DFT results

C<sub>8</sub>H<sub>26</sub>Al<sub>2</sub>N<sub>4</sub> [P-1], at 3 GPa by GLLB-SC => electron effective mass 1.30 m_e
MnNiSi [P63/mmc] by PBEsol => volume per atom 11.1 Å3/atom
VSe (vanadium(II) selenide) [P6<sub>3</sub>/mmc], +2.4% biaxial strain in the (10-10) plane by PBEsol+DMFT (remark: not the ground state) => calculated band gap 0.77 eV
Pb [I4/mmm] by HSEsol => volume per atom 29.6 Å3/atom; vs measured: Pb (Fm-3m): volume = 30.33 Å³/atom (diffraction)
BiSeCl [P21/m] by r2SCAN+rVV10 => formation energy per atom -0.78 eV/atom
ReS₄W [R3m] by r2SCAN+D3(BJ) (remark: doubtful: it includes the strain energy of another functional's geometry) => formation energy per atom -0.67 eV/atom
Pb<sub>2</sub>S<sub>5</sub>Sn<sub>2</sub>Zn [R3m] by r²SCAN (remark: doubtful: it relaxed to a cell whose proportions differ from the given one's by over 8%) => calculated minimum direct band gap 0.862 eV
N<sub>3</sub>Zn [P2<sub>1</sub>/c], on the lattice of HgN3 by revM06 (remark: doubtful: a control may not isolate what it is meant to, or may not be quite as described) => calculated minimum direct band gap 4.915 eV